Computed values

When Ti5O9 [P-1] is calculated with r²SCAN+U, the volume is 11 Å³ per atom. Experimentally, Ti5O9 (P-1) has a volume of 10.61 Å³/atom (diffraction).

When La2MgPd [Fm-3m, #225] is calculated with r2SCAN, the volume is 28 Å³ per atom.

When NF3·3HF [P1, #1] is calculated with r²SCAN+rVV10, the volume is 11 Å³ per atom.

We ran r²SCAN+rVV10 on Na8CdPdSc4O12 [P-1] and found that its volume is 12 Å³ per atom.

When Pd2I3Br [P-1, #2] is calculated with r2SCAN, the volume is 33 Å³ per atom.

We ran r2SCAN on SrAgSF [P4/nmm, #129] and found that its volume is 19 Å³ per atom.

When Mo4RuAl6B4 [Immm, #71] is calculated with r2SCAN, the volume is 12 Å³ per atom.

When Tl2ZnSiTe4 [I-42m, #121] is calculated with r²SCAN+rVV10, the volume is 30 Å³ per atom.

We ran r2SCAN on BiSn4PTe4 [R3m] and found that its volume is 31 Å³ per atom.

When Mg2Nb2Ag5In [P4mm, #99] is calculated with PBEsol, the volume is 18 Å³ per atom.

We ran HSE06 on trigonal LiNbO3 and found that its volume is 11 Å³ per atom. In experiments on LiNbO3 (R3c), the volume is 10.61 Å³/atom (293 K, diffraction).

When ZnP8Te [P21/m] is calculated with r²SCAN+rVV10, the volume is 22 Å³ per atom.

We ran r2SCAN on GdYC4 [Cmmm, #65] and found that its volume is 14 Å³ per atom.

We ran r2SCAN on MnGeN2 [I-42d] and found that its volume is 12 Å³ per atom.

When B3AsSe2 [P-3m1] is calculated with r²SCAN+rVV10, the volume is 15 Å³ per atom.

When Mg3IrO6 [R-3, #148] is calculated with r2SCAN, the volume is 11 Å³ per atom.